DFT results

formula	symmetry	method	remark	theoretical band gap [eV]	lab value
MgSnAsP	I212121	r2SCANh	-	1.86	-
Ga2AlN3	Imm2	evGW0	-	4.37	Ga2AlN3 (alloy, P63mc): band gap 4.09 eV (film, photoluminescence peak)
ordered BeTe0.6Se0.4	I-4m2	hybrid DFT (HSE06)	-	2.64	-
BaLa4Ti4O15	P3c1	G0W0 with spin-orbit coupling	-	4.94	BaLa4Ti4O15 (P-3c1): band gap 3.85 eV (powder, diffuse reflectance onset)
K2Ca2Ge2O7	P-31m	hybrid DFT (HSE06)	-	5.62	-
NdCF	C2/m	rev-vdW-DF2	4f levels left out	0.00	-
In3TeSe3	C2/m	hybrid DFT (HSE06)	-	1.05	-
Ca5CuO6	C2/m	r2SCAN+U	-	1.60	-
Cs4Sn2Te7	C2/c	r2SCAN+rVV10	-	1.51	-
Cs2NiCl5	P4/mmm	hybrid DFT (HSE06)	-	1.80	-
KScGe2O6	C2/c	G0W0 with spin-orbit coupling	-	6.60	-
zinc blende ZnS	F-43m	an optimally tuned hybrid with spin-orbit coupling	-	4.03	band gap 3.7 eV (zinc blende)